DFT results

Q: What does PET-OMAD-S+D3(BJ) (machine-learned potential) give for Bi2InSbTe6 (Pm)?
A: The enthalpy of formation is -0.20 eV atom⁻¹.

Task: estimate the PET-OMAD-S (machine-learned potential) result for the (010) facet of TiTaW2 (#35) (6.9 Å film).
Answer: E_surf 2.78 J/m²

Q: What does DFT (PBEsol) give for Li2NbBiO6 (R-3)?
A: The C13 is 93.35 GPa, the C33 is 206.0 GPa, the C44 is 89.61 GPa, the polycrystalline Poisson's ratio ν (Hill average) is 0.249, the longitudinal sound speed in the polycrystalline material is 6.145 km s⁻¹ and the polycrystalline transverse sound velocity is 3.552 km s⁻¹.

Q: What does DFT (PBE) give for a sheet of MnBi2Se2Te2 (#166) (1 layer)?
A: The valence band maximum below the vacuum level is 5.02 eV.

Task: estimate the DFT (PBE) result for a substitutional Sb impurity at the Si site in Sc4Ir7Si6 (#229) (1 in 12).
Answer: near-Fermi-level density of states (DOS, window half-width ≈ 0.4 eV) 0.380 states/eV per atom

Task: estimate the r²SCAN+D3(BJ) result for a sheet of In2TeSe (R3m) (2 layers).
Answer: theoretical Eg (direct) 1.212 eV

Q: What does DFT (PBEsol) give for the (010) facet of ZrTiC2 (#59) (4.6 Å film) (remark: doubtful)?
A: The near-Fermi-level density of states (DOS, window half-width ≈ 0.2 eV) is 0.149 states/eV per atom.

Task: estimate the PET-OMat-S+D3(BJ) (machine-learned potential) result for a sheet of Sb2Se2Te (#166) (1 layer).
Answer: cleaving energy 0.38 J/m²

Task: estimate the DFT (PBE) result for Ga3Al2InN3P3 (#157).
Answer: unit cell dimension a 6.178 Å and c 5.922 Å

Task: estimate the HSE06 hybrid DFT result for a sheet of SnO (Pmn21) (1 layer).
Answer: valence band maximum below the vacuum level 6.00 eV
In experiments on SnO (P4/nmm), the ionisation energy is 4.65 eV (film, p-type, measured in air, photoelectron spectroscopy in air).

Task: estimate the GLLB-SC result for the (110) facet of ZnTe (#216) (8.7 Å film).
Answer: theoretical band gap 2.97 eV
When bulk ZnTe (F-43m) is measured, the band gap is 2.39 eV (2 K).

Task: estimate the DFT (PBEsol) result for a neutral P-on-Al antisite defect in 2H-AlP (36-atom cell, P-rich).
Answer: formation energy E_f 1.60 eV